Computed values

| Formula | Symmetry | Case | Functional | Remark | Result | lab value |
|---|---|---|---|---|---|---|
| CdGeAsP | I2₁2₁2₁, No. 24 | - | SOGGA | - | computed band gap 0.4 eV | - |
| HfNbVN₃ | P312, No. 149 | - | r2SCAN meta-GGA | - | computed band gap 0.0 eV | - |
| CdHgZn₂S₄ | R3m, No. 160 | -4.5% uniaxial strain parallel to [112̄0] | HSE06 hybrid DFT | - | volume 22 Å³/atom | - |
| SrMgPtGe₂ | I4̄m2, No. 119 | - | HSE12 | - | bulk modulus 80 GPa | - |
| GeSb₂Te₄ (GST124) | R3m, No. 160 | uniaxial ε_[112̄0] = +3%, ε_⊥ = 0 | rVV10 | - | energy relative to the unstrained cell 5.520 meV/atom; uniaxial stress, positive in tension 1.719 GPa | - |
| NbGaF₆ | R3̄, No. 148 | - | DFT (PBEsol) | doubtful | mean electron effective mass 5.34 m_e | - |
| HfCoZn | Cmcm | -0.75% uniaxial strain along [100] | r2SCAN meta-GGA | - | computed band gap 0.0 eV | - |
| NbPt₂ | Immm, No. 71 | - | r2SCAN meta-GGA | - | density of states within about 0.4 eV of the Fermi level 0.543 states/eV per atom | - |
| TiNiGe | P6̄2m, No. 189 | - | PET-OMat-S (machine-learned potential) | - | shear modulus (Hill average) 70.51 GPa; Young's modulus (Hill average) 183.4 GPa; elastic constant C11 235.7 GPa; elastic constant C12 101.6 GPa; elastic constant C13 124.4 GPa; elastic constant C33 204.9 GPa | - |
| Cd₂Pb₂SeTe₃ | R3m, No. 160 | lattice fixed to that of Cd₂Hg₂SeTe₃ | DFT (PBEsol) | without LO-TO splitting | highest zone-center phonon frequency 203 cm-1 | - |
| Ag4Ge2S4TeSe | Cm | - | r2SCAN meta-GGA | doubtful | hole mass (harmonic mean over directions) 0.275 m_e | - |
| Mo₂CoP | Amm2, No. 38 | - | SevenNet-0 (machine-learned potential) | doubtful: it relaxed to a cell whose proportions differ from the given one's by over 8% | lowest optical phonon at the zone centre (negative if imaginary) 31.54 cm⁻¹ | - |
| zinc-blende AlP | F-43m | - | r2SCANh | - | computed band gap 2.4 eV | band gap 2.45 eV (300 K, indirect absorption edge) |
| NbSi₂C₃ | Imm2, No. 44 | - | rSCAN | doubtful: it includes the strain energy of another functional's geometry | formation energy 0.0 eV/atom | - |
| NbNiPd | I4mm, No. 107 | - | SCAN+rVV10 | - | density of states within about 0.2 eV of the Fermi level 0.490 states/eV per atom; mean Fermi velocity 4.064 10⁵ m/s | - |
| HgAlSBr | P3m1, No. 156 | - | r2SCAN+D3(BJ) | - | lowest optical phonon at the zone centre (negative if imaginary) 21.37 cm⁻¹ | - |
| InGa₂Al₂N₅ | I4̄m2, No. 119 | - | DFT (PBEsol) | - | elastic constant C33 246.4 GPa; elastic constant C44 129.8 GPa; Poisson's ratio (Hill average) 0.280; Vickers hardness (empirical estimate) 14.06 GPa; longitudinal speed of sound in a polycrystal 7.549 km/s; transverse speed of sound in a polycrystal 4.172 km/s | - |
| AgGaSTe | Cc, No. 9 | - | HSE06 hybrid DFT | - | computed band gap 1.6 eV | - |
| LiRhS₂ | P3̄m1, No. 164 | +4.5% [0001]/[11̄00] shear strain | HSE06 hybrid DFT | - | computed band gap 1.8 eV | - |
| NiZrO3 | R-3 | +1.5% biaxial strain in the (10-10) plane | rigid-ion Morse (force field) | without LO-TO splitting | highest zone-center phonon frequency 773 cm-1 | - |
| CuAu-ordered InGaP2 | P-4m2 | -1% uniaxial strain along [001] | GFN1-xTB (tight binding) | - | volume 24 Å³/atom | - |
| anti-ThCr2Si2-type Gd₂BiO₂ | - | +1% (001) biaxial strain | SCAN+rVV10 | - | density of states within about 0.2 eV of the Fermi level 0.123 states/eV per atom; spin polarisation near the Fermi level -2.34 %; largest spin moment on one atom 6.840 μB | - |
| In2AlP3 | P-3m1 | -3% biaxial strain in the (0001) plane, other dimensions held | DFT (PBEsol) | - | phonon-limited resistivity at 300 K 31 μΩ cm | - |
| Rb2TaSBr5 | I4mm | - | HSE06 hybrid DFT | - | lattice constant a 7.466 Å; lattice constant c 11.02 Å; density 4.237 g/cm³; mean distance to the nearest neighbour 2.764 Å | - |